DFT-r2SCAN gives Cs2UO2Br4 [C2/m] an incompressibility of 13 GPa. vdW-DF-cx predicts that NbSn2S3Te2Se [Cm, #8] has a density of states N(E) averaged over approximately E_F ± 0.2 eV of 0.357 states/eV per atom. DFT-r2SCAN predicts that the Ir-Ti compound IrTi7 [Fm-3m, #225] has a cell parameter a of 8.088 Å, a calculated density of 6.619 g cm⁻³, an average nearest-neighbor distance of 2.860 Å and a minimum nearest-neighbour distance for Ir of 2.860 Å. SOGGA11 gives cobalt germanide (Co3Ge) [Cmcm, #63] (magnetic ordering: ferromagnetic) a magnetic moment per atom of 0.76 μB/atom. PET-OMat-S (machine-learned potential) predicts that the Ta-Co-Al compound Ta2Co2Al [P4/mbm, #127] has a C44 of 108.6 GPa, a Poisson's ratio (Voigt–Reuss–Hill average) of 0.319, an aggregate compressional wave velocity V_P of 5.045 km/s, a S-wave velocity of the polycrystalline material of 2.604 km/s and an elastic-constant Debye temperature T_D of 355.6 K. HSE06+D3 predicts that tetragonal CHN (under 4 GPa pressure) has a calculated minimum direct band gap of 7.671 eV. LAK gives SnPtS3Te [P3m1, #156] a calculated energy gap of 0.00 eV. DFT-HSE06 gives hafnium zirconium vanadium nitride (Hf2ZrVN4) [Pmmm, #47] (under 3 GPa pressure) an atomic volume of 11.1 Å³/atom. In experiments on C6HBr2N3O6 (C2) at ambient pressure, the volume is 14.61 Å³/atom (296 K, diffraction). HSE06+D3(BJ) gives C6HBr2N3O6 [C2, #5] (under 4.5 GPa pressure) an atomic volume of 11.8 Å³/atom. As measured, NbRu (Pm-3m) has a volume of 16.14 Å³/atom (diffraction). DFT-PBEsol predicts that beta-NbRu has an atomic volume of 15.5 Å³/atom. DFT (LDA) predicts that AgIn2F7 [R-3m] (-2.25% uniaxial strain along [0001]) has a calculated minimum direct band gap of 0.518 eV. WC predicts that the Fe-Pd-Ni compound FePd4Ni4 [I4/mmm, #139] has a density of states N(E) averaged over approximately E_F ± 0.2 eV of 1.056 states/eV per atom, a spin polarization near the Fermi level of -68.97 % and a highest spin magnetic moment among all atomic sites of 3.162 μB. DFT (LDA) gives Ba3V2O7 [I4/mmm] (no spin) (remark: doubtful: it includes the strain energy of another functional's geometry) an energy relative to the ferromagnetically initialized configuration of -37.25 meV per V atom. r2SCAN+D3(BJ) predicts that AsCl5 [C2/m, #12] (under 2 GPa pressure) has a hole effective mass (harmonic mean over directions) of 1.333 m_e. SevenNet-0 (machine-learned potential) predicts that potassium barium tantalum oxide (K2BaTa2O7) [I4/mmm, #139] has a C44 of 28.31 GPa, a Poisson's ratio (Voigt–Reuss–Hill average) of 0.270, an aggregate compressional wave velocity V_P of 5.092 km/s, a S-wave velocity of the polycrystalline material of 2.858 km/s and an elastic-constant Debye temperature T_D of 382.1 K. BEEF-vdW predicts that CB4Cl6O [R3m] (remark: doubtful: the result may have an error that comes from the set-up or the analysis) has an effective mass of electrons of 2.97 m_e. PET-MAD-S 1.6 (machine-learned potential) gives Nb3Al2Mo4 [P-3m1] (-1.5% uniaxial strain along [1-100]) an E_strain of 2.390 meV atom⁻¹ and a uniaxial stress (tension positive) of -3.199 GPa. r2SCAN+D3(BJ) gives C4H4N8O2 [P2_1/c, #14] (under 4.5 GPa pressure) a distance from C to its farthest first-shell neighbor of 1.408 Å and a volume change of -14.02 %. DFT-PBEsol predicts that Rh2Co [Cm] (spins 120° spiral) (remark: doubtful) has an energy relative to the state initialized with parallel spins of 152.2 meV per Co atom. DFT-r2SCAN predicts that HfZr4CN4 [R3m] (+1% uniaxial strain along [1-100]) has a density of states N(E) averaged over approximately E_F ± 0.2 eV of 0.302 states/eV per atom, an E_strain of 1.324 meV atom⁻¹ and a uniaxial stress (tension positive) of 3.708 GPa. SevenNet-l3i5+D3(BJ) (machine-learned potential) predicts that Zn4PbGeO8 [C2/m, #12] has an atomic volume of 11.6 Å³/atom. DFT-HSE06 gives MgBH5 [C2/c] a calculated minimum direct band gap of 6.274 eV and a hole effective mass (harmonic mean over directions) of 1.364 m_e. DFT-HSE06 gives the Ti-Ag compound Ti2Ag3 [I4/mmm, #139] (under 5 GPa pressure) a magnetic moment per atom of 0.46 μB/atom. DFT-r2SCAN predicts that γ-Ti3O5 [C2/c] (-1.2% uniaxial strain along [100]) has a distance from Ti to its farthest first-shell neighbor of 2.156 Å and a mean strain normal to the load axis of 0.393 %.